Simulation summary

Formula & Space group & System & Functional & Result & measured \\
\hline
Ba$_2$ZrTiO$_6$ & P4/mmm, #123 & -3% uniaxial strain along [110], other dimensions held & HSEsol & calculated smallest valence-to-conduction band gap at the same k-point 3.835 eV & - \\
BeO & F-43m & +0.8% biaxial strain in the (111) plane & GW (G0W0@PBE) & calculated bandgap 9.3 eV & unstrained BeO (wurtzite, P63mc): band gap 10.6 eV \\